Computed values

compound & symmetry & system & functional & remark & volume per atom [Å^3/atom] & experiment \\
\hline
InLiO & P4/mmm & - & PET-OMAD-S (machine-learned potential) & - & 13.2 & - \\
hcp silver & P63/mmc & - & SevenNet-l3i5 (machine-learned potential) & - & 18.1 & volume = 17.81 Å³/atom (diffraction) \\
LaYH6O6 & P-6 & (0001)-plane biaxial strain: -2.4% & MS2 & - & 9.0 & - \\
CsInS3 & P21/c & - & PET-OMat-S+D3(BJ) (machine-learned potential) & - & 31.8 & - \\
MnB2 & P6/mmm & at 5 GPa & PET-OMat-S (machine-learned potential) & - & 7.3 & MnB2 (P6/mmm) at ambient pressure: volume = 7.92 Å³/atom (diffraction) \\
In3PAs2 & C2221 & - & GFN1-xTB (tight binding) & - & 27.5 & - \\
AlB5N6 & Amm2 & - & GFN1-xTB (tight binding) & doubtful: it relaxed to a cell whose proportions differ from the given one's by over 8% & 11.0 & - \\
Fe6SnGe2Si3 & P3m1 & - & DFT (PBE) & - & 14.1 & - \\